First-principles data

Q: What does DFT-PBEsol give for the (100) surface of Ti2Co2Pd (P4/mbm) (6.7 Å film)?
A: The work function Φ is 4.0 eV.

Task: estimate the PBEsol+SOC result for Fe3Ge (Pm-3m).
Answer: density of electronic states g(E) within roughly 0.4 eV on either side of the Fermi level 0.941 states/eV per atom, maximum local spin moment 2.111 μ_B and maximum on-site orbital magnetic moment (absolute value) 0.054 μ_B
In the lab, Fe3Ge (Pm-3m) shows an ordered moment of 2.2 μB (for Fe, magnetization and Mossbauer spectroscopy).

Q: What does DFT-PBEsol give for the point defect Au_Ir^{0} (site 1 of 3) in Ir5AuZn6 (Immm, #71) (24-atom cell, from the pure elements)?
A: The defect formation enthalpy ΔH_f is -0.5 eV.

Q: What does DFT-r2SCAN give for the point defect Sr_Zr^{0} in Sr2ZrAlO6 (Fm-3m, #225) (40-atom cell)?
A: The density of electronic states g(E) within roughly 0.4 eV on either side of the Fermi level is 0.632 states/eV per atom.